According to DFT-r2SCAN, NaCdSb (Pnma) (-1.2% biaxial strain in the (100) plane) has a V/N of 26.5 Å3/atom.
At the PET-OMat-S (machine-learned potential) level, PtAgCu2 (Pmm2) shows a B0 of 140 GPa.
When unstrained Sb (R-3m) is measured, the volume is 29.99 Å³/atom (78 K, diffraction). At the DFT-PBEsol level, A7 elemental antimony (-1% uniaxial strain along [11-20]) shows a V/N of 29.5 Å3/atom.
According to DFT-PBE, Ru5Rh (Pmm2) (+4.5% uniaxial strain along [100]) has an average DOS within approximately ±0.4 eV of the Fermi level of 0.961 states/eV per atom, an E_strained − E_unstrained of 35.21 meV per atom and an applied uniaxial stress (σ > 0 for tension) of 16.85 GPa.
In experiments on CsCoCl3 (P63/mmc), the ordered moment is 3.11 μB (for Co, extrapolated to 0 K, by neutron diffraction, on a single crystal). At the DFT-PBE level, CsCoCl3 (P63/mmc) (at 1 GPa) shows a spin polarization near EF of -99.62 % and a maximum atom-resolved spin moment of 2.470 Bohr magnetons.
At the DFT-PBE level, VWN2 (P4/mmm) shows a volumetric mass density of 11.28 g/cm^3, an average nearest-neighbor distance of 2.122 Å, a length of lattice vector a of 3.019 Å, a unit-cell edge length c of 4.244 Å and an average distance from the V site to its 6 nearest neighbors of 2.131 Å.
Experimentally, Mo4AlS8 (F-43m) at ambient pressure has a volume of 17.65 Å³/atom (diffraction). At the AM05 level, Mo4AlS8 (F-43m) (at 4.5 GPa) shows a V/N of 16.7 Å3/atom.
According to MACE-MPA-0 (machine-learned potential), In3GaTe4 (I422) (at 0.5 GPa) has a V/N of 31.9 Å3/atom.